TaVPd2 (P4mm)
functional: DFT (r2SCAN)
volume: 15 Å³ per atom

B2 PdCu (Pm-3m), at 16 GPa
functional: hybrid DFT (HSE06)
volume: 12 Å³ per atom
observed: PdCu (Pm-3m) at ambient pressure: volume = 13.34 Å³/atom (diffraction)

RbKAu2SeS (Amm2)
functional: SCAN+rVV10
volume: 29 Å³ per atom

SrNbO3 (I4/mcm)
functional: MACE-MPA-0 (machine-learned potential)
volume: 13 Å³ per atom
observed: SrNbO3 (Pnma): volume = 13.07 Å³/atom (diffraction)

AuBO2 (C2/c)
functional: DFT (LDA)
remark: doubtful: it relaxed to a cell whose proportions differ from the given one's by over 8%
volume: 12 Å³ per atom

K3InI4 (I4/mmm), uniaxial strain ∥ [100]: +3%
functional: DFT (r2SCAN)
volume: 45 Å³ per atom

CaLaCu4 (Imm2)
functional: hybrid DFT (HSE06)
volume: 20 Å³ per atom

Zn4SSe2Te (R3m)
functional: DFT (r2SCAN)
volume: 19 Å³ per atom

Zn2SbTe (Amm2)
functional: rev-vdW-DF2
volume: 24 Å³ per atom

InAlGaAs2Sb (Cm)
functional: r2SCAN+SOC
volume: 27 Å³ per atom

CaAu3Si (I4mm)
functional: r2SCAN+SOC
volume: 20 Å³ per atom

PbSi3CGe3 (Amm2)
functional: hybrid DFT (HSE06)
volume: 19 Å³ per atom

ScInAlN3 (P3m1), at 8 GPa
functional: DFT (r2SCAN)
volume: 10 Å³ per atom

cubic NaTaO3 (Pm-3m)
functional: DFT (PBEsol)
volume: 12 Å³ per atom
observed: volume = 12.15 Å³/atom (diffraction)

Au2Br3Cl (Pm), at 8 GPa
functional: r2SCAN+D3(BJ)
volume: 21 Å³ per atom

Sc2HfIr2 (P-3m1)
functional: DFT (PBEsol)
volume: 19 Å³ per atom

ZrTa5 (P2/m)
functional: DFT (r2SCAN)
volume: 19 Å³ per atom

Li2Ca2Br5Cl (P1)
functional: SevenNet-0 (machine-learned potential)
volume: 28 Å³ per atom

LaZnSi (I41md)
functional: r2SCAN+SOC
volume: 22 Å³ per atom

CrNi4 (I4/m)
functional: DFT (r2SCAN)
volume: 10 Å³ per atom

Sc2MnAgC (P4/mmm), uniaxial strain ∥ [001]: +1.5%
functional: hybrid DFT (HSE06)
volume: 17 Å³ per atom

SrAgBi (P63mc)
functional: GAM
remark: doubtful: it relaxed to a cell whose proportions differ from the given one's by over 8%
volume: 32 Å³ per atom
observed: SrAgBi (P63/mmc): volume = 29.10 Å³/atom (diffraction)

La2Ti2SiO9 (C2/m)
functional: DFT (PBEsol)
volume: 12 Å³ per atom
observed: volume = 12.42 Å³/atom (diffraction)

Sn2SiS2Se4 (P3m1), at 1 GPa
functional: HSE06+D3
volume: 23 Å³ per atom

In3AlSb3As (Cm)
functional: DFT (r2SCAN)
volume: 32 Å³ per atom

Ti2SSeTe2 (P3m1), -3.6% biaxial strain in the (0001) plane
functional: vdW-DF-C09
volume: 22 Å³ per atom

Ba4Cu2Sb3P (Cm)
functional: hybrid DFT (HSE06)
volume: 33 Å³ per atom

V2Sn3S7Se3 (P3m1)
functional: rVV10
volume: 23 Å³ per atom

In3Al2As5 (I-4m2)
functional: PET-OMAD-S (machine-learned potential)
volume: 26 Å³ per atom

Pb2SnSe2Te (P-3m1), under biaxial strain of +1.5% in the (10-10) plane
functional: SevenNet-0 (machine-learned potential)
volume: 31 Å³ per atom

TiSn3S7Se (R3m)
functional: DFT (r2SCAN)
volume: 23 Å³ per atom

LiZrRuAs (F-43m)
functional: SCAN+rVV10
volume: 15 Å³ per atom